Calculated properties

DFT (PBE) predicts that a substitutional Ga impurity at the Si site in Mn2LaSi2 (I4/mmm, #139) (1 in 10) has a lattice constant a of 4.026 Å, a cell length c of 10.68 Å, a mean distance between the dopant and its 4 nearest neighbours of 2.472 Å and a relative change in volume per atom of 1.102 %.
DFT (PBE) predicts that a substitutional Al impurity at the Ni site in ullmannite nickel antimonide sulfide (1 in 8) has a lattice constant a of 6.013 Å, a mean distance between the dopant and its 6 nearest neighbours of 2.605 Å and a relative change in volume per atom of 2.865 %.
DFT (PBEsol) gives a substitutional Sr impurity at the Ca site in MgCaC2N4 (C2/m, #12) (1 in 4) a lattice constant a of 9.854 Å, a length of lattice vector b of 3.480 Å, a cell length c of 6.097 Å, a mean distance between the dopant and its 6 nearest neighbours of 2.513 Å and a relative change in volume per atom of 2.413 %.
DFT (PBEsol) predicts that ZnPtY (I4mm, #107) has a lattice constant a of 3.513 Å, a cell length c of 9.046 Å, a D_calc of 10.39 g/cm3, a mean NN distance of 2.798 Å and a shortest interatomic distance of 2.787 Å.
r2SCAN meta-GGA predicts that Mg3Zn2O5 (I4/mmm) has a lattice constant a of 2.992 Å and a cell length c of 21.16 Å.
In experiments on CdIn2Se4 (I-4), a = 5.81 Å (β, 300 K). r2SCAN meta-GGA gives defect chalcopyrite cadmium indium selenide (I-4, #82) a lattice constant a of 5.942 Å and a cell length c of 11.66 Å.
When NaCaHSiO4 (P21) is measured, a = 5.708, b = 7.05, c = 5.469 Å (powder, diffraction, on the paper's own axes). DFT (PBEsol) gives NaCaHSiO4 (P21) a lattice constant a of 5.394 Å, a length of lattice vector b of 7.029 Å and a cell length c of 5.463 Å.
In the lab, WB2 (P63/mmc) shows a = 2.983, c = 13.879 Å (diffraction). r2SCAN meta-GGA predicts that ω-tungsten diboride has a lattice constant a of 3.013 Å and a cell length c of 13.98 Å.